Simulation summary

We ran PBE+U on rutile-type F2Ni and found that its bulk modulus B_0 is 103 GPa. Experiment gives it a bulk modulus of 119.75 GPa (298 K, isothermal).
We ran r2SCAN, Reuss's bound at 300 K on FK (space group Fm-3m) and found that its bulk modulus B_0 is 31 GPa. In experiments on it, the bulk modulus is 30.5 GPa (rocksalt, 293 K).
When calcite CCaO3 is calculated with PBE, the bulk modulus B_0 is 74 GPa. Experiment gives it a bulk modulus of 73.2 GPa (calcite).
When matlockite-type ClFSr (space group P4/nmm) is calculated with HSEsol, the bulk modulus B_0 is 56 GPa. Experimentally, it has a bulk modulus of 61 GPa.
When AsCNb2 MAX phase (space group P63/mmc) is calculated with MS2, the bulk modulus B_0 is 219 GPa. In experiments on it, the bulk modulus is 224 GPa (MAX phase).
When rock-salt CNb is calculated with revPBE, the bulk modulus B_0 is 294 GPa. As measured, it has a bulk modulus of 296 GPa.
When famatinite-type Cu3SbSe4 is calculated with rVV10, the bulk modulus B_0 is 59 GPa.
We ran HSE06+D3 on brucite H2MgO2 (space group P-3m1) and found that its bulk modulus B_0 is 61 GPa. When it is measured, the bulk modulus is 42 GPa (quasi-hydrostatic compression).
We ran r2SCAN0 on coulsonite (FeO4V2) and found that its bulk modulus B_0 is 193 GPa.
When antigorite (H62Mg48O147Si34) is calculated with PBE+D3, Reuss's bound, as under hydrostatic pressure (remark: it relaxed far from the starting structure), the bulk modulus B_0 is 62 GPa.
When HgTe (space group F-43m) is calculated with revPBE+D3, the bulk modulus B_0 is 41 GPa. As measured, HgTe (F-43m) has a bulk modulus of 42.3 GPa.
When diopside (CaMgSi2O6) (space group C2/c) is calculated with vdW-DF2, the bulk modulus B_0 is 103 GPa. Experimentally, CaMgSi2O6 (C2/c) has a bulk modulus of 113 GPa (diopside, single crystal, isothermal, static compression).